First-principles data

compound & symmetry & theory & remark & ΔE$_{f}$ [eV/atom] & measured \\
\hline
ZrSnTe4 & P-3m1 & r2SCAN+D3(BJ) & - & -0.60 & - \\
K$_{2}$PdF$_{6}$ & Fm-3m & SevenNet-0+D3(BJ) (machine-learned potential) & - & -2.10 & K2PdF6 (P-3m1): formation enthalpy = -2040 kJ/mol (at 298 K, by solution calorimetry) \\
MoGeSi & Pmc2$_{1}$ & PBEsol & - & -0.39 & - \\
ReMoS$_{3}$Se & P3m1 & r2SCAN+rVV10 & doubtful: it includes the strain energy of another functional's geometry & -0.65 & - \\
Rb$_{2}$CoZnF$_{6}$ & P4/mmm & PBE+U & - & -2.73 & - \\
WGeSi$_{2}$O$_{8}$ & P3m1 & LDA & doubtful: it includes the strain energy of another functional's geometry & -2.35 & - \\
VCo$_{2}$Si & Fm-3m & PBE & - & -0.43 & - \\
AgLiMn$_{2}$O$_{4}$ & Pmm2 & PBEsol & - & -1.40 & - \\
ScLuO$_{3}$ & R-3c & PBE & - & -3.29 & - \\
Ag$_{2}$Al$_{2}$SSe$_{3}$ & P3m1 & PET-OMAD-S+D3(BJ) (machine-learned potential) & - & -0.34 & - \\
BaIn4Si3 & P4/mmm & PET-MAD-S 1.6 (machine-learned potential) & doubtful: it relaxed to a cell whose proportions differ from the given one's by over 8% & 0.00 & - \\
AgIn4AuSn4 & C2 & PBEsol & - & -0.07 & - \\
W$_{2}$MoPd$_{3}$Si$_{3}$ & I4mm & MS2 & doubtful: it includes the strain energy of another functional's geometry & 0.02 & - \\
Ga$_{2}$PAs & P2$_{1}$3 & PET-OMAD-S (machine-learned potential) & - & -0.22 & - \\
Pb$_{2}$SSe & Pmm2 & r²SCAN & doubtful: it includes the strain energy of another functional's geometry & -0.66 & - \\
Hf3ZrO8 & P1 & SevenNet-l3i5 (machine-learned potential) & - & -3.50 & - \\